First-principles data

Calculations on TmPtSb (F-43m) with optB86b-vdW yield a D_calc of 11.66 g/cc, an energy above the convex hull of competing phases of -158 meV atom⁻¹ and a N(E_F) of 0.00 per eV per atom.
With r2SCAN+rVV10, from the Fermi surface, we obtain for Bi3Se2S2 (C2/m) an average Drude plasma frequency of 3.02 eV.
With HSE06, we obtain for Ba₂GeP₂ (P2₁/c) a calculated energy gap of 0.9 eV.
With HSE06, on the structure from r2SCAN, of the electrons alone, at long wavelengths, we obtain for GdScO₃ (gadolinium scandate) (Pnma) a HSE06 refractive index of 2.051 and a Δn (HSE06) of 0.049. In experiments on GdScO3 (Pnma), the refractive index is 2.17 (film, ellipsometry at 400 nm).
With r2SCAN+rVV10, we obtain for Ba₃TaP₃O(001) surface (Pnma) a surface formation energy of 0.5 J/m^2.
Calculations on YMgCu₄ (F-43m) with r2SCAN with the coupling to phonons yield a r2SCAN Sommerfeld coefficient of 6.94 mJ/(mol K²).
Calculations on ordered Cd₀.₇₅Zn₀.₂₅Se (P-43m) with HSE06 yield a ΔH_f of -0.8 eV atom⁻¹.
With r²SCAN, we obtain for BeGeSbP (Cc) a D_calc of 4.62 g/cc, an energy above the convex hull of competing phases of 57 meV atom⁻¹ and an E_coh of 3.53 eV atom⁻¹.